paraelectric PbBi2Nb2O9: calculated and measured properties

Lattice constant a
- calculated, PBE+D3(BJ): 3.925 Å
- experiment: 3.887 Å (diffraction)

Volume
- calculated, HSE06: 13.44 Å³/atom
- calculated, PBE+D3(BJ): 13.58 Å³/atom
- calculated, MACE-MPA-0+D3(BJ) (machine-learned potential): 13.82 Å³/atom
- calculated, r2SCAN: 13.52 Å³/atom
- calculated, PET-OMAD-S+D3(BJ) (machine-learned potential): 13.06 Å³/atom
- calculated, r²SCAN+rVV10: 13.35 Å³/atom
- experiment: 13.78 Å³/atom (diffraction)

Lattice constant c
- calculated, PBE+D3(BJ): 24.68 Å
- experiment: 25.53 Å (diffraction)